Within GFN1-xTB (tight binding), C$_{5}$Si$_{4}$Ta in P3m1 (remark: doubtful: the cell is unstable against strain in DFT) is found to have an elastic constant C44 of 71.10 GPa, a Poisson's ratio (Hill average) of 0.275, a longitudinal speed of sound in a polycrystal of 7.946 km/s, a transverse speed of sound in a polycrystal of 4.425 km/s and an elastic Debye temperature of 644.4 K.
Cd$_{3}$S$_{3}$TeZn in P3m1 was studied in HISS, where its calculated smallest direct gap equals 0.976 eV.
InNb$_{8}$ in Fmmm was studied in r2SCAN+D3(BJ), where its density of states within about 0.2 eV of the Fermi level equals 0.919 states/eV per atom.
Within PET-MAD-S 1.6 (machine-learned potential), Cu$_{2}$ZnZr in Fm$\bar{3}$m is found to have a volume of 14.6 Å³/atom. As measured, Cu2ZnZr (Fm-3m) has a volume of 14.75 Å³/atom (diffraction).
Within MACE-MPA-0 (machine-learned potential), Al$_{3}$B$_{2}$P$_{4}$Sb in R3m (remark: without LO-TO splitting) is found to have a highest zone-center phonon of 561 cm-1.
Within DFT-r2SCAN, Ag$_{4}$SbSn in C2/m (remark: without LO-TO splitting) is found to have a highest zone-center phonon of 167 cm-1.
ordered Ba0.5Ca0.5O2 in C2/m was studied in GW (G0W0@r2SCAN), where its calculated band gap equals 5.12 eV.
Within DFT-r2SCAN, PbSSeSn in R3m (at 3 GPa) is found to have a change in volume of -4.963 %.
Within PET-OMAD-S (machine-learned potential), HfIr3 in Pm-3m (at 2 GPa) is found to have a lowest optical phonon at the zone centre (negative if imaginary) of 133.3 cm⁻¹.
Within DFT-HSE06, Ge5Si2C in Cmm2 (at 16 GPa) is found to have a volume of 16.6 Å³/atom.
Within DFT-r2SCAN, As$_{2}$Ba$_{3}$N$_{8}$O$_{6}$P$_{4}$ in P$\bar{1}$ (-1.2% uniaxial strain along [001]) is found to have a lowest optical phonon at the zone centre (negative if imaginary) of 59.34 cm⁻¹, a mean electronic relative permittivity of 3.708 and a long-wavelength refractive index (mean over directions) of 1.926.
Within DFT-PBEsol, Zr3Ti6CN2 in C2/m (+0.8% biaxial strain in the (001) plane) is found to have a volume of 15.1 Å³/atom.
CdZn3O4 in P-4m2 (-1% uniaxial strain along [001]) was studied in DFT-HSE06, where its lattice constant a equals 3.320 Å, its lattice constant c equals 9.358 Å, its density equals 5.998 g/cm³, its mean distance to the nearest neighbour equals 2.010 Å, its shortest distance from Zn to its first shell of neighbours equals 1.985 Å and its longest distance from Zn to its first shell of neighbours equals 1.987 Å.
Within DFT-PBEsol, ZnSe (zinc(II) selenide) in R3m is found to have a lowest optical phonon at the zone centre (negative if imaginary) of 42.57 cm⁻¹.
Au$_{2}$BaMg in R$\bar{3}$m was studied in BEEF-vdW, where its volume equals 28.1 Å³/atom.
Within MACE-MPA-0 (machine-learned potential), AlAsIn$_{2}$Sb$_{2}$ in I$\bar{4}$m2 is found to have a volume of 31.8 Å³/atom.
CoNbSi$_{2}$Ti in I$\bar{4}$m2 (at 7.5 GPa) was studied in DFT-HSE06, where its calculated band gap equals 0.00 eV.
Cd3HgS2Te2 in P3m1 (+2% uniaxial strain along [0001], other dimensions held) was studied in DFT-r2SCAN, where its energy relative to the unstrained cell equals 2.960 meV/atom and its uniaxial stress, positive in tension equals 1.543 GPa.
Within DFT-HSE06, InO$_{6}$Sc$_{3}$Y$_{2}$ in C2/m is found to have a formation energy of -2.59 eV/atom.
Within DFT-r2SCAN, Al$_{4}$Cu in R$\bar{3}$m is found to have a density of states within about 0.2 eV of the Fermi level of 0.356 states/eV per atom.
Within GAM, AuBaGaNi in R3m is found to have a volume of 25.4 Å³/atom.
Within PET-OMAD-S (machine-learned potential), Be$_{4}$SeTe$_{3}$ in P$\bar{4}$m2 (at 6 GPa) (remark: without LO-TO splitting) is found to have a highest zone-center phonon of 610 cm-1.
ZnGeN$_{2}$ (zinc germanium nitride) in P6$_{3}$/mmc was studied in DFT-PBEsol, where its density equals 5.299 g/cm³, its mean distance to the nearest neighbour equals 1.827 Å, its lattice constant a equals 3.323 Å, its lattice constant c equals 10.88 Å and its mean distance from the Zn site to its 6 nearest neighbours equals 2.167 Å.
Within DFT-r2SCAN, LiMgLaPd2 in I-4m2 (+0.8% uniaxial strain along [100]) is found to have a lattice constant c of 12.63 Å, a density of 6.207 g/cm³, a mean distance to the nearest neighbour of 2.787 Å, a shortest distance from La to its first shell of neighbours of 3.155 Å, a longest distance from La to its first shell of neighbours of 3.157 Å and a mean transverse strain of -0.260 %.